First-principles data

Calculations on Cs₂CdSnTe₄ in I4̄2m, #121 with QSGW with the vertex yield a vertex-corrected QSGW band gap of 2.12 eV and a vertex-corrected QSGW direct band gap of 2.61 eV.
With QSGW with the vertex, we obtain for rock-salt CaS in Fm3̄m, #225 a vertex-corrected QSGW band gap of 4.50 eV and a vertex-corrected QSGW direct band gap of 5.45 eV. Experimentally, CaS (Fm-3m) has a band gap of 4.4 eV (indirect) and a smallest direct gap of 5.34 eV.
With QSGW with the vertex, we obtain for BaGa₂SiSe₆ in P1, #1 a vertex-corrected QSGW band gap of 3.83 eV and a vertex-corrected QSGW direct band gap of 3.83 eV. In the lab, BaGa2SiSe6 (alloy, R3) shows a band gap of 2.88 eV. In the lab, BaGa2SiSe6 (trigonal, R3) shows a band gap of 2.88 eV.
Calculations on In8As7P in F-43m with QSGW with the vertex yield a vertex-corrected QSGW band gap of 0.51 eV.